Calculated properties

Nb3Au2 (I4/mmm), +2.4% biaxial strain in the (001) plane by LDA -> volume 17.5 Å³ per atom; vs expt.: unstrained Nb3Au2 (I4/mmm): volume = 17.34 Å³/atom (diffraction)
V3Ta5 (P4/mmm) by GGA-PBEsol -> phonon-limited resistivity at 300 K 24.5 μΩ cm